## rhombohedral germanium(II) telluride, biaxially strained by +1.5% in the (0001) plane
PBEsol results
calculated Eg^dir: 0.728 eV

## Al2InN3 (P3m1)
HSE06@PBE results
calculated Eg^dir: 2.306 eV

## rutile GeO2 (P42/mnm)
HSE06 results
calculated Eg^dir: 3.688 eV
measured: band gap = 4.68 eV (rutile, 10 K, optical absorption)

## SSeTi, sheet, in the unit cell of SnSSe
PBEsol results
calculated Eg^dir: 0.624 eV

## CdSiAsCl (P3m1), at 4 GPa
rev-vdW-DF2 results
remark: doubtful: the gap is so narrow that the bands may be crossed or inverted
calculated Eg^dir: 0.191 eV

## Ba2InSe5Y (Cmc21), biaxially strained by +4.5% in the (001) plane
optB88-vdW results
calculated Eg^dir: 0.856 eV
measured: unstrained Ba2InSe5Y (Cmc21): band gap = 2.31 eV (powder, diffuse reflectance)

## NaCs3BrICl2 (P4/mmm)
PBEsol results
calculated Eg^dir: 3.587 eV

## Cd3STe5Zn3 (Cm)
PBEsol results
calculated Eg^dir: 0.596 eV

## 24R-carborundum (R3m), biaxially strained by -3% in the (0001) plane
optB88-vdW results
calculated Eg^dir: 2.902 eV
measured: unstrained SiC (3C, F-43m): smallest direct gap = 6.0 eV (298 K)

## GaInSSe (P3m1), external pressure of 1 GPa
HSE06 results
calculated Eg^dir: 1.480 eV

## NbO4Sb (Cmmm)
r2SCAN results
calculated Eg^dir: 0.625 eV
measured: NbO4Sb (Pna21): band gap = 3.1 eV (powder)

## AlInN2 (P-4m2)
mBJ results
calculated Eg^dir: 2.113 eV
measured: Al0.5In0.5N (alloy, wurtzite, P63mc): optical gap = 2.56 eV (film, sputtered on sapphire, degenerate n-type 10^20-10^21 cm-3, Burstein-Moss shifted)

## GaKO4Si (P63)
HSE06 results
calculated Eg^dir: 5.940 eV

## Na6OS5 (P31m), biaxially strained by -1.5% in the (0001) plane
HSE06@PBE results
calculated Eg^dir: 2.504 eV

## MgO2Zn (P3m1), +1.6% biaxial strain in (0001), no Poisson relaxation
HSE06@PBE results
calculated Eg^dir: 3.217 eV
measured: MgO2Zn (alloy, P63mc): band gap = 4.5 eV (film)

## HfO6SnZr (P3m1)
r2SCAN results
calculated Eg^dir: 3.478 eV